Calculated properties

Calculations on MgSe$_{2}$ in R$\bar{3}$m with HSE06 yield a calculated VBM–CBM gap of 0.7 eV. With r2SCAN, we obtain for Li2HgPdF8 in Cmmm a calculated VBM–CBM gap of 1.8 eV. Calculations on RbGdNiO$_{3}$ in Cmcm with HSE06 yield a calculated VBM–CBM gap of 3.5 eV. Calculations on LaPu$_{2}$N$_{4}$ in Cmc2$_{1}$ with r2SCAN yield a calculated VBM–CBM gap of 0.2 eV. Calculations on LaTi$_{4}$N$_{6}$ in Cmcm with r2SCAN yield a calculated VBM–CBM gap of 0.0 eV. With HSE06, we obtain for monoclinic TmFe2O4 in No. 12 (remark: 4f levels left out) a calculated VBM–CBM gap of 0.9 eV. With r2SCAN+rVV10, we obtain for BaCuAgSb2 in P4/nmm a calculated VBM–CBM gap of 0.0 eV. Calculations on MgRh$_{6}$Al$_{5}$ in Immm with r2SCAN yield a calculated VBM–CBM gap of 0.0 eV. Calculations on CaRhPdIn in F$\bar{4}$3m with HSE06 yield a calculated VBM–CBM gap of 0.0 eV. With HSE06, we obtain for Tl$_{4}$Ru$_{2}$OCl$_{10}$ in I4/mmm a calculated VBM–CBM gap of 1.5 eV. With HSE06, we obtain for C$_{14}$H$_{15}$NO$_{3}$S in P2$_{1}$ a calculated VBM–CBM gap of 4.0 eV. Calculations on Na2BaH4 in Cmcm with HSE06 yield a calculated VBM–CBM gap of 3.9 eV. With HSE06, we obtain for BiNiO$_{3}$ in R$\bar{3}$ a calculated VBM–CBM gap of 0.0 eV. In the lab, BiNiO3 (triclinic distorted perovskite, P-1) shows a band gap of 1.1 eV (powder, soft X-ray emission and absorption). Calculations on ordered Hf$_{0.5}$Zr$_{0.5}$ in C2/m with r2SCAN yield a calculated VBM–CBM gap of 0.0 eV. With HSE06, we obtain for CuIn$_{4}$AlSe$_{8}$ in P$\bar{4}$2m a calculated VBM–CBM gap of 1.3 eV. Calculations on Ho3NSe3 in C2/c with HSE06 (remark: 4f levels left out) yield a calculated VBM–CBM gap of 2.3 eV. With r2SCAN, we obtain for Ba2AgAu4Sn3 in P-4m2 a calculated VBM–CBM gap of 0.0 eV. With HSE06, we obtain for C$_{10}$H$_{9}$ClN$_{4}$OS in P$\bar{1}$ a calculated VBM–CBM gap of 3.7 eV. Calculations on C$_{12}$H$_{18}$N$_{4}$O$_{6}$U in P$\bar{1}$ with HSE06 yield a calculated VBM–CBM gap of 3.4 eV. With HSE06, we obtain for K$_{2}$U$_{2}$PuSe$_{6}$ in C2/m a calculated VBM–CBM gap of 0.5 eV. Calculations on Li$_{2}$EuGe in Pmmn with HSE06 yield a calculated VBM–CBM gap of 0.0 eV. Calculations on Ga$_{2}$Te$_{2}$S in Cc with HSE06 yield a calculated VBM–CBM gap of 1.7 eV. Calculations on CsAgBaBr$_{4}$ in P2$_{1}$/m with r2SCAN+rVV10 yield a calculated VBM–CBM gap of 3.4 eV. Calculations on NaMoO(PO4) in C2/c with HSE06 yield a calculated VBM–CBM gap of 0.8 eV.